Calculated properties

SrYAg2 [No. 123] by DFT-r2SCAN (remark: doubtful: the average over energy may be far from the value at the Fermi level itself, and can even change the other way) -> density of states within about 0.2 eV of the Fermi energy 0.772 states/eV per atom
L12 Pt3Pb by optB88-vdW -> V/N 17.7 Å3/atom [measured: volume = 16.71 Å³/atom (diffraction)]
Sn3S5Te [No. 157] by rSCAN (remark: doubtful) -> hole effective mass (harmonic mean over directions) 4.732 m_e
WRuCu2 [Ama2] by DFT-r2SCAN (remark: doubtful) -> density of states within about 0.2 eV of the Fermi energy 0.634 states/eV per atom
LaFeMoC2 [No. 119] by DFT-HSE06 -> calculated Eg 0.00 eV
TiSiC2 [R3m], at 12 GPa by DFT-PBEsol (remark: without LO-TO splitting) -> maximum zone-center phonon frequency (no LO-TO splitting) 810 1/cm
Hf2CN4 [P-3m1], -1% uniaxial strain along [0001] by vdW-DF-cx -> V/N 12.2 Å3/atom
Fe2Pd4CuPt [Cmmm], at 16 GPa by EAM (force field) -> min. optical phonon freq. at Γ (imag. as negative) 57.10 1/cm
V3NbN4 [Pmm2], on the lattice of Ta3NbN4 by DFT-HSE06 -> calculated Eg 0.00 eV
SrCa2F6 [No. 162], (0001) biaxial strain, ε = +1.6% by DFT-HSE06 -> calculated Eg 8.66 eV
MgCd2STe2 [No. 156] by DFT-HSE06 -> calculated Eg 1.58 eV
BaVO2H [No. 123] by DFT-r2SCAN -> density of states within about 0.2 eV of the Fermi energy 0.336 states/eV per atom, spin polarization near EF 100 %, highest spin magnetic moment among all atomic sites 1.582 μ_B
Ta6Ag3Au [No. 38] by optB88-vdW (remark: doubtful: it includes the strain energy of another functional's geometry) -> Ta3Au2–Ta3Ag2 mixing energy (I4/mmm endmembers as reference) -6.030 meV per atom
Co4Ga3Ge [P4/mmm], -0.5% uniaxial strain along [110] by DFT-PBEsol -> min. optical phonon freq. at Γ (imag. as negative) 75.60 1/cm
L11 PtPd [No. 166] by AM05 -> density of states within about 0.2 eV of the Fermi energy 1.881 states/eV per atom, mean magnitude of the group velocity on the Fermi surface 3.535 10⁵ m/s
Ba3Se2Te [No. 164] by N12 -> min. optical phonon freq. at Γ (imag. as negative) 54.22 1/cm, orientationally averaged electronic relative permittivity εr,∞ 5.567, static refractive index n(0) averaged over directions 2.359
SmOsGe3 [I4mm] by PET-OMat-S (machine-learned potential) -> elastic modulus C44 35.88 GPa, ν_VRH 0.328, longitudinal wave velocity of the polycrystalline aggregate 4.064 km s⁻¹, transverse acoustic velocity vT in polycrystalline form 2.057 km s⁻¹, θD from elastic constants 252.8 K
LaPtP [No. 187] by HSE03+SOC -> calculated Eg 0.00 eV
cubic ZnS, -1% [001] uniaxial strain by DFT-r2SCAN (remark: without LO-TO splitting) -> maximum zone-center phonon frequency (no LO-TO splitting) 275 1/cm [measured: unstrained ZnS (F-43m): highest zone-centre phonon = 278 cm⁻¹ (at 16 K, by Raman scattering)]
Mg2Se3S [No. 6] by DFT-HSE06 (remark: doubtful: the cell and its end members may not have kept one structure) -> MgSe2–MgS2 mixing energy (R-3m endmembers as reference) 14.08 meV per atom
Ga2Al2N3P [No. 156], keeping the In2Al2N3P lattice by DFT-HSE06 -> calculated Eg 0.00 eV
CaScPt2 [No. 38] by r2SCAN+SOC -> V/N 20.5 Å3/atom
Cs2TeCl2Br4 [I4/mmm] by DFT-PBEsol -> hole effective mass (harmonic mean over directions) 1.300 m_e, Voigt–Reuss–Hill shear modulus 6.20 GPa, VRH-averaged elastic modulus E 15.67 GPa, ν_VRH 0.263, longitudinal wave velocity of the polycrystalline aggregate 2.143 km s⁻¹
phi-AgIn2 [I4/mcm] by PET-MAD-S 1.6 (machine-learned potential) -> V/N 22.5 Å3/atom [measured: volume = 22.17 Å³/atom (diffraction)]
In7Sn2 [No. 162] by HSE12s (remark: doubtful) -> density of states within about 0.2 eV of the Fermi energy 0.418 states/eV per atom
W2Ru3Al3 [No. 38] by DFT-r2SCAN -> calculated density 10.87 g/cm3, ⟨dNN⟩ 2.606 Å, lattice parameter a 4.489 Å, b lattice parameter 5.650 Å, c-axis lattice parameter 9.057 Å, mean distance between the aluminum site and the 12 closest atoms 2.725 Å
Hf3Si2 [No. 127], (001) biaxial strain, ε = -1% by DFT (LDA) -> density of states within about 0.2 eV of the Fermi energy 0.715 states/eV per atom
Ga4NP2As [No. 160] by GFN1-xTB (tight binding) (remark: without LO-TO splitting) -> maximum zone-center phonon frequency (no LO-TO splitting) 446 1/cm
CdPbTeO6 [No. 149] by r2SCAN+rVV10 -> calculated Eg 1.19 eV
MgDy2Co2 [No. 71], P = 1.5 GPa by PET-OMat-S (machine-learned potential) -> min. optical phonon freq. at Γ (imag. as negative) 107.6 1/cm
chalcopyrite AgInTe2, -2.4% biaxial strain parallel to (100), zero out-of-plane strain by DFT-HSE06 -> min. optical phonon freq. at Γ (imag. as negative) 25.56 1/cm
LiVO3 [No. 8] by LDA+U (remark: doubtful) -> electron effective mass m* 1.90 m_e